We ran PET-MAD-S 1.6 (machine-learned potential) on Al substituting for Sn (site 1 of 3) in Sn3GeO8 in Pmmm (1 in 6) and found that its substitutional energy is -1.3 eV.
We ran PET-MAD-S 1.6+D3(BJ) (machine-learned potential) on cubic ordered Rb0.75Na0.25H in No. 221 and found that its average volume per atom is 23 Å3/atom.
When the (0001) face of hcp Lu (5.5 Å film) is calculated with r²SCAN, the work function φ is 3.4 eV. In the lab, Lu (P63/mmc) shows a work function of 3.3 eV (experimental value quoted from Michaelson's 1977 compilation).
We ran PBE+D3(BJ) on an ultrathin sheet of monoclinic Sn3SSe5 in No. 8 (2 layers) and found that its hole effective mass (harmonic mean over directions) is 0.343 m₀.
We ran r²SCAN on the (010) face of orthorhombic CoNiGeSi in No. 26 (11.6 Å film) (remark: doubtful: it includes the strain energy of another functional's geometry) and found that its surface energy is 2.3 J/m2.
We ran rev-vdW-DF2 on an ultrathin sheet of 2H-MoTe2 in No. 194 (3 layers) and found that its mean nearest-neighbor separation is 2.737 Å, its out-of-plane distance between the outermost atoms is 17.76 Å and its avg. interlayer spacing is 7.062 Å.
We ran PBE on I at the Te position (ITe) in cubic ordered ZnTe0.25S0.75 in No. 215 (1 in 4) and found that its lattice parameter a is 5.651 Å, its mean dopant–neighbour distance over the 4 closest atoms is 2.805 Å and its relative change in volume per atom is 1.113 %.
We ran PBE on an ultrathin sheet of Zr3Se2S4 and found that its IP is 6.1 eV.
We ran revPBE on the (111) face of cubic Al3Ag in No. 221 (11.6 Å film) (remark: doubtful: it includes the strain energy of another functional's geometry) and found that its surface energy is 0.5 J/m2.
When cubic ordered GaSb0.75P0.25 in No. 215 is calculated with r²SCAN, the highest zone-center phonon frequency of the computed cell is 309.2 cm-1.
We ran PBE on Ge at the Si position (GeSi) in hexagonal SiO2 in No. 182 (1 in 12) and found that its lattice parameter a is 5.112 Å, its c-axis lattice parameter is 8.679 Å, its mean dopant–neighbour distance over the 4 closest atoms is 1.742 Å and its relative change in volume per atom is 0.641 %.
We ran LDA on the (010) face of monoclinic NaLiSb2Se4 in No. 8 (11.5 Å film) and found that its calculated band gap Eg is 0.4 eV.